## rocksalt lead(II) selenide
GGA-PBEsol results
Poisson's ratio from the Hill-averaged bulk and shear moduli: 0.263
longitudinal sound speed in the polycrystalline material: 3.357 km s⁻¹
shear sound speed (polycrystalline): 1.905 km s⁻¹
Debye temperature (elastic): 206.8 K
measured: Poisson's ratio = 0.27 (polycrystal, PECS sintered), longitudinal speed of sound = 3200 m/s (300 K, ultrasonic pulse-echo), transverse speed of sound = 1750 m/s, or 1.75 km/s (300 K, ultrasonic pulse-echo), Debye temperature = 144 K

## tetragonal GaAlN$_{2}$ (P4/mmm, tetragonal), at 10 GPa
HSE06@PBE results
theoretical smallest valence-to-conduction band gap at the same k-point: 3.823 eV

## rhombohedral VMoC (R3m, rhombohedral)
SevenNet-l3i5 (machine-learned potential) results
single-crystal elastic constant C44: 56.32 GPa
Poisson's ratio from the Hill-averaged bulk and shear moduli: 0.371
longitudinal sound speed in the polycrystalline material: 6.457 km s⁻¹
shear sound speed (polycrystalline): 2.924 km s⁻¹
Debye temperature (elastic): 429.7 K

## fluorite-type platinum dialuminide
GGA-PBEsol results
lowest zone-center optical phonon frequency (negative if imaginary): 238.0 1/cm
conduction-electron mean free path at room temperature: 13.45 nm

## gallium(III) phosphide (GaP), -1% biaxial strain in the (001) plane
GGA-PBEsol results
harmonic mean of the directional hole effective masses: 0.209 m_e
G$_{Hill}$: 53.40 GPa
isotropic Young's modulus in the Voigt–Reuss–Hill (VRH) scheme: 133.6 GPa
strain-induced change in total energy: 1.906 meV/atom
average of the two in-plane principal stresses (tension taken as positive): -1.465 GPa
measured: unstrained GaP (F-43m): shear modulus = 56.5 GPa, Young's modulus = 142 GPa; unstrained GaP (cubic, F-43m): hole mass = 0.6 m_e

## cubic potassium trifluorozincate
LDA results
theoretical smallest valence-to-conduction band gap at the same k-point: 5.838 eV

## rocksalt lanthanum monosulfide
GGA-PBEsol results
bulk modulus: 91 GPa
measured: bulk modulus = 89 GPa

## A15 niobium stannide
LAK results
density of states N(E) averaged over approximately E$_{F}$ ± 0.2 eV: 1.297 states/eV per atom

## tetragonal Al$_{2}$PAs (P$\bar{4}$m2, tetragonal), +1% biaxial strain in the (001) plane
HSE06@PBE results
theoretical smallest valence-to-conduction band gap at the same k-point: 2.055 eV

## C15 YRh$_{2}$
PET-OMAD-S (machine-learned potential) results
longitudinal sound speed in the polycrystalline material: 5.162 km s⁻¹
shear sound speed (polycrystalline): 2.682 km s⁻¹
Debye temperature (elastic): 346.5 K

## tetragonal B$_{2}$AsSb (P$\bar{4}$m2, tetragonal)
PET-OMAD-S+D3(BJ) (machine-learned potential) results
direction-averaged lattice contribution to the thermal conductivity at room temperature: 188.7 W/mK
phonon thermal conductivity perpendicular to the c-axis at room temperature: 211.2 W/mK
lattice thermal conductivity in the c direction at room temperature: 143.5 W/mK
mean κ$_{lat}$ of the monoisotopic crystal at room temperature: 213.6 W/mK

## tetragonal Al$_{2}$PSb (P$\bar{4}$m2, tetragonal), +0.75% uniaxial strain along [001]
HSE results
theoretical smallest valence-to-conduction band gap at the same k-point: 1.227 eV

## alpha-cristobalite SiO2 (P41212)
GGA-PBE results
V/N: 15.3 Å3/atom
measured: volume = 14.40 Å³/atom (338 K, diffraction)

## hexagonal MgMoN$_{2}$ (P6$_{3}$/mmc, hexagonal), at 16 GPa
GGA-PBEsol results
theoretical smallest valence-to-conduction band gap at the same k-point: 1.657 eV

## hexagonal YPt$_{5}$ (P6/mmm, hexagonal)
GGA-PBEsol results
V/N: 17.7 Å3/atom

## Zn2STe (R3m), -1% uniaxial strain along [0001]
GLLB-SC results
theoretical electronic band gap: 0.94 eV
measured: unstrained ZnS0.5Te0.5 (alloy): band gap = 2.36 eV

## zincblende zinc(II) sulfide (F$\bar{4}$3m, cubic)
rSCAN results
harmonic mean of the directional hole effective masses: 0.398 m_e
measured: hole mass = 0.59 m_e (zincblende, 300 K)

## fluorite-type lanthanum dihydride (Fm$\bar{3}$m, cubic), +1% biaxial strain in the (001) plane
PET-MAD-S 1.6 (machine-learned potential) results
lowest zone-center optical phonon frequency (negative if imaginary): 775.7 1/cm

## rhombohedral TiV$_{2}$B$_{6}$ (R$\bar{3}$m, rhombohedral)
LAK results
density of states N(E) averaged over approximately E$_{F}$ ± 0.4 eV: 0.322 states/eV per atom

## Pd (Fm-3m)
GGA-PBEsol results
λ: 0.344
conduction-electron mean free path at room temperature: 7.560 nm

## CuAu-I ordered InGaAs2 (P-4m2)
GGA-PBEsol results
ρ: 5.465 g/cc
⟨d$_{NN}$⟩: 2.514 Å
lattice constant a: 4.148 Å
c: 5.904 Å
As-site bond length averaged over the 4 nearest neighbours: 2.547 Å

## trigonal InB$_{2}$N$_{2}$P (P3m1, trigonal)
GGA-PBE results
E$_{f}$: -0.04 eV/atom

## B2 MgAg
PET-MAD-S 1.6 (machine-learned potential) results
remark: without LO-TO splitting
highest phonon wavenumber at q = 0 (without LO–TO splitting): 206 1/cm

## L12 YPt$_{3}$ (Pm$\bar{3}$m, cubic), +2% biaxial strain in the (001) plane, other dimensions held
PET-OMAD-S (machine-learned potential) results
strain-induced change in total energy: 15.30 meV/atom
average of the two in-plane principal stresses (tension taken as positive): 7.143 GPa